DFT results

compound & symmetry & system & method & remark & formation energy from the elements [eV/atom] & measured \\
\hline
YGa$_3$ intermetallic & Pm$\bar{3}$m, cubic & - & r²SCAN+rVV10 & doubtful: it includes the strain energy of another functional's geometry & -0.57 & - \\
Ga7Te10 & R32 & - & r²SCAN+D3(BJ) & doubtful: it includes the strain energy of another functional's geometry & -0.40 & formation enthalpy -958 kJ/mol (relying on a tabulated enthalpy of Ga₂Te₃, at 298 K, by the electromotive force method) \\
HfZrMo4O16 & C2/m & - & r²SCAN+D3(BJ) & - & -2.60 & - \\
TiBi intermetallic & P4/nmm, tetragonal & atomically thin sheet, 1L & SCAN+rVV10 & - & -0.16 & - \\
ordered V$_2$Al$_{0.25}$Ga$_{0.75}$ & Immm, orthorhombic & - & DFT-r2SCAN & - & -0.24 & - \\
PtNiS4 & P2/m & - & rev-vdW-DF2 & - & -0.43 & - \\
TiMo$_2$NbTe$_3$Se$_5$ & Pm, monoclinic & - & mBEEF & doubtful: it includes the strain energy of another functional's geometry & -0.58 & - \\
CeIr$_2$Sn$_2$ intermetallic & P4/nmm, tetragonal & - & SevenNet-0 (machine-learned potential) & - & -0.56 & - \\
YHBrI & P6$_3$mc, hexagonal & - & PET-OMat-S+D3(BJ) (machine-learned potential) & - & -1.65 & - \\
CaCu$_3$ intermetallic & R$\bar{3}$m, rhombohedral & - & DFT-r2SCAN & - & -0.07 & - \\
Rb2CdZn2O4 & C2/m & - & MACE-MPA-0 (machine-learned potential) & - & -1.38 & - \\
lithium ruthenium oxide (LiRuO$_3$) & C2/m, monoclinic & - & SCAN+rVV10 & - & -1.47 & - \\
RhPt$_3$ intermetallic & I4/mmm, tetragonal & - & OFR2 & doubtful: it includes the strain energy of another functional's geometry & -0.01 & - \\
ordered Ta$_{1.5}$Nb$_{1.5}$Pt & R32, rhombohedral & - & DFT (LDA) & doubtful: it includes the strain energy of another functional's geometry & -0.40 & - \\
NiSn$_4$ intermetallic & P4/nbm, tetragonal & - & DFT-HSE06 & doubtful: it includes the strain energy of another functional's geometry & -0.05 & - \\
YClBr$_2$ & C2/m, monoclinic & - & DFT (LDA) & doubtful: it includes the strain energy of another functional's geometry & -2.34 & - \\